{"compound": "Mg3Cd", "space_group": "Fm-3m", "method": "HSE06", "calculated band gap [eV]": 0.0}
{"compound": "ordered Sc0.5In0.5N", "space_group": "#115", "method": "rSCAN", "calculated band gap [eV]": 1.6}
{"compound": "Al2 Ga1 In1 Sb4", "space_group": "#82", "method": "PBEsol", "calculated band gap [eV]": 0.6}
{"compound": "As1 In1 S1", "space_group": "#11", "system": "uniaxial strain ε = +0.8% along [100]", "method": "r²SCAN+SOC", "calculated band gap [eV]": 0.0}
{"compound": "Ag1 Cu1 In2 Te4", "space_group": "#121", "system": "-2% isotropic strain within the (001) plane", "method": "B3LYP", "calculated band gap [eV]": 1.0}
{"compound": "beryllium sulfide", "space_group": "#216", "system": "fixed BeSe cell", "expt.": "unstrained BeS (F-43m): band gap = 5.5 eV", "method": "rSCAN", "calculated band gap [eV]": 3.9}
{"compound": "Au2 Cu3 In1", "space_group": "#187", "system": "fixed Au2Ag3In cell", "method": "HSE06", "calculated band gap [eV]": 0.0}
{"compound": "Ba2 O6 Sn1 Zr1", "space_group": "#225", "system": "3 GPa", "expt.": "BaZr0.5Sn0.5O3 (alloy, Pm-3m) at ambient pressure: band gap = 4.2 eV (UV-vis diffuse reflectance at room temperature)", "method": "r2SCAN", "calculated band gap [eV]": 5.0}
{"compound": "Lu1 N2 O1 Ta1", "space_group": "#46", "system": "fixed LaTaN2O cell", "method": "HSE06", "calculated band gap [eV]": 2.4}
{"compound": "La2TaNbO8", "space_group": "Cm", "method": "DD-r²SCANH", "calculated band gap [eV]": 5.2}
{"compound": "Ba2 O9 V3", "space_group": "#4", "method": "r²SCAN+D3(BJ)-ATM", "calculated band gap [eV]": 0.8}
{"compound": "rubidium niobate", "space_group": "#160", "system": "fixed KNbO3 cell", "method": "r²SCAN0", "calculated band gap [eV]": 4.7}
{"compound": "ordered NiGa0.5Al0.5", "space_group": "#123", "method": "SG4", "calculated band gap [eV]": 0.0}
{"compound": "InNiSn", "space_group": "P42/mmc", "method": "HSE06", "calculated band gap [eV]": 0.0}
{"compound": "nickel carbodiimide", "space_group": "#187", "system": "4 GPa", "method": "r2SCAN", "calculated band gap [eV]": 1.1}
{"compound": "Cl2 S1 Sc2 Se1", "space_group": "#25", "method": "TASK", "calculated band gap [eV]": 2.6}
{"compound": "F6 Ge1 Li1 Na1", "space_group": "#149", "method": "HSE06", "calculated band gap [eV]": 8.9}
{"compound": "Ag3 F7 Ti1", "space_group": "#160", "system": "uniaxial strain ε = +1% along [11-20]", "method": "optB88-vdW", "calculated band gap [eV]": 1.6}
{"compound": "Rb3TeF", "space_group": "Pm-3m", "system": "+2% biaxial strain in the (001) plane", "method": "HSE06", "calculated band gap [eV]": 2.8}
{"compound": "Mo1 Ni1 P2", "space_group": "#194", "method": "HISS", "calculated band gap [eV]": 0.0}
{"compound": "Pb1 S4 Sn2 Zn1", "space_group": "#8", "system": "-3% isotropic strain within the (100) plane", "method": "HSEsol", "calculated band gap [eV]": 1.0}
{"compound": "ordered Mg0.375Zn0.625O", "space_group": "#156", "method": "HSE03", "calculated band gap [eV]": 2.8}
{"compound": "WTi2C3", "space_group": "Amm2", "method": "HSE06", "calculated band gap [eV]": 0.0}
{"compound": "CaZn2WO6", "space_group": "R3", "method": "HSE06", "calculated band gap [eV]": 4.4}